formula & space group & system & theory & remark & atomic volume [Å3/atom] & lab value \\
\hline
Nb10Pb7 & P-31m & - & TM & - & 21 & - \\
Ca$_2$PbCl$_6$ & P-31m & +0.75% biaxial strain parallel to (0001) & rev-vdW-DF2 & - & 29 & - \\
A15 Cr3Pt & Pm-3n & +0.75% biaxial strain in the (111) plane & PET-OMat-S (machine-learned potential) & - & 14 & unstrained Cr3Pt (Pm-3n): volume = 13.08 Å³/atom (diffraction) \\
Cs$_2$TlAlCl$_6$ & Fm-3m & -1.5% biaxial strain parallel to (111) & HSE06 hybrid DFT & - & 32 & - \\
Hf$_2$TiRu & P4/mmm & +0.75% biaxial strain parallel to (001) & OFR2 & - & 18 & - \\
TiIr & P4/mmm & - & DFT-LDA & - & 14 & volume = 14.74 Å³/atom (diffraction) \\
Cr$_3$Se$_4$ & P-1 & +3% biaxial strain parallel to (001) & PET-OMat-S (machine-learned potential) & doubtful & 21 & - \\
MgZn$_4$SSe$_4$ & R3m & -0.75% biaxial strain parallel to (10-10) & MACE-MPA-0 (machine-learned potential) & - & 23 & - \\
LuGa$_2$Al$_4$P$_7$ & Imm2 & at 2 GPa & CHGNet 0.3.0 (machine-learned potential) & - & 21 & - \\
Co$_2$AlSi & Fm-3m & (110)-layered antiferromagnetic order & rVV10 & - & 11 & - \\
Zr$_5$Ni$_4$Al & P4/m & [110] axis strained uniaxially by +1.6% & EAM (force field) & - & 17 & - \\
Nb$_2$TiMo & P4/mmm & - & DFT-LDA & - & 16 & - \\
CdTlSbS & R3m & - & BLYP & - & 35 & - \\
Ca$_3$SeO$_6$ & R-3 & - & r2SCAN meta-GGA & - & 12 & - \\
Sc$_3$CoRh$_2$Pt$_6$ & C2/m & - & r2SCAN meta-GGA & - & 15 & - \\
Ni$_8$Zn & I4/mmm & [110] axis strained uniaxially by -1% & PET-OMat-S (machine-learned potential) & - & 11 & - \\
Sr2CdZnO2Te2 & P3m1 & - & SCAN+rVV10 & - & 24 & - \\
PuRh$_3$ & Pm-3m & +3.6% biaxial strain parallel to (111) & GGA-PBEsol & - & 16 & unstrained PuRh3 (Pm-3m): volume = 16.11 Å³/atom (diffraction) \\
Cd$_3$ZnSTe$_3$ & R3m & - & GGA-PBEsol & - & 30 & - \\
Ag$_4$SnSb & P4mm & - & GGA-PBEsol & - & 20 & - \\
C14H14N4O6 & P-1 & - & r²SCAN+D3(BJ) & - & 9 & volume = 9.08 Å³/atom (100 K, diffraction) \\
calcium hafnate & R-3 & - & MACE-MPA-0 (machine-learned potential) & - & 14 & - \\
Cs$_2$SiH$_6$ & Fm-3m & - & HSE06 hybrid DFT & - & 17 & - \\
Nd$_2$FeIrO$_6$ & P4/mmm & - & GGA-PBEsol & - & 12 & - \\
YAlGeO$_5$ & Pbam & +1.5% biaxial strain parallel to (010) & PET-OMat-S (machine-learned potential) & - & 11 & - \\
Co$_2$Pt$_2$Ni$_3$Al$_7$ & P4/mmm & - & HSE06 hybrid DFT & - & 12 & - \\
GdIn$_2$ & P6/mmm & - & GGA-PBEsol & - & 25 & - \\
NbW$_4$PtAl$_2$ & Pm & - & PET-OMAD-S (machine-learned potential) & - & 16 & - \\
TaCr$_2$C & Cmmm & - & r2SCAN meta-GGA & - & 12 & - \\
Rb$_2$CdPbTe$_4$ & P4/nbm & - & GGA-PBEsol & - & 35 & - \\
Hf$_2$ZrScNb$_4$ & Cmm2 & ordered, space group Cmm2, 0% unlike pairs & PET-OMAD-S (machine-learned potential) & - & 20 & - \\
Ca$_2$Ag$_2$Ni$_7$Au & Pm & - & MACE-MPA-0 (machine-learned potential) & - & 15 & - \\